Calculated properties

WC-type MoP was studied in PBE, where its volume equals 14.6 Å³ per atom. In the lab, MoP (P-6m2) shows a volume of 14.35 Å³/atom (diffraction). A (10-11) film of Li3Al2 (about 11 Å thick ({411} on the underlying cubic axes), with Cd for the outermost Li) was studied in rSCAN, where its work function equals 4.21 eV. A neutral vacant Ta site (Va_Ta) in 2H-TaSe₂ (space group P6₃/mmc, hexagonal) (24-atom supercell) was studied in PBE+D3(BJ) (remark: doubtful), where its density of states within about 0.4 eV of the Fermi level equals 0.566 states/eV per atom. W incorporated on the Ta sublattice (W_Ta) in C2 Ta1 Zr1 (space group R-3m, rhombohedral) (6.25% W doping) was studied in PBEsol, where its lattice constant a equals 3.207 Å, its lattice constant c equals 15.79 Å, its mean distance from the doped site to its 6 nearest neighbours equals 2.229 Å and its change in volume per atom equals -0.231 %.